Q: What does DFT (r2SCAN) give for KInTe (space group Cmcm)?
A: The volume per atom is 37 Å³/atom.

Q: What does DFT (r2SCAN) give for Nb2WHfO8 (space group Cmmm, orthorhombic)?
A: The volume per atom is 12 Å³/atom.

Q: What does BEEF-vdW give for ScRhAuSn (space group I-4m2, tetragonal) (remark: doubtful: it relaxed to a cell whose proportions differ from the given one's by over 8%)?
A: The volume per atom is 19 Å³/atom.

Q: What does PET-OMAD-S (machine-learned potential) give for Mg2SnHg2S5 (space group R3m, rhombohedral) (8 GPa)?
A: The volume per atom is 18 Å³/atom.

Task: estimate the r2SCAN+rVV10 result for CaTiSe3 (space group Pm-3m, cubic).
Answer: volume per atom 24 Å³/atom

Task: estimate the PET-MAD-S 1.6 (machine-learned potential) result for RaMgBiH (space group P3m1, trigonal).
Answer: volume per atom 29 Å³/atom

Q: What does PET-OMat-S (machine-learned potential) give for Mg2ZnSb2 (space group Ibam)?
A: The volume per atom is 24 Å³/atom.

Task: estimate the DFT (r2SCAN) result for FePd4Ni4 (space group I4/mmm, tetragonal) (biaxial ε_∥ = -3%, (110) plane).
Answer: volume per atom 13 Å³/atom

Task: estimate the optB88-vdW result for IrCoNi4Al6 (space group I4mm, tetragonal).
Answer: volume per atom 12 Å³/atom

Experiment gives unstrained C10H8BrN3O2 (P21/m) a volume of 11.20 Å³/atom (250 K, diffraction).
Task: estimate the PET-OMAD-S+D3(BJ) (machine-learned potential) result for C10H8BrN3O2 (space group P2_1/m, monoclinic) (biaxial ε_∥ = +2%, (001) plane).
Answer: volume per atom 11 Å³/atom

Q: What does DFT (r2SCAN) give for Cd5BeS3Te3 (space group Cm, monoclinic) (biaxial ε_∥ = -2.4%, (001) plane)?
A: The volume per atom is 27 Å³/atom.

As measured, unstrained Ba2BiSbO6 (R-3) has a volume of 15.66 Å³/atom (diffraction).
Q: What does PET-MAD-S 1.6 (machine-learned potential) give for rhombohedral Ba2BiSbO6 (biaxial ε_∥ = +1%, (0001) plane)?
A: The volume per atom is 16 Å³/atom.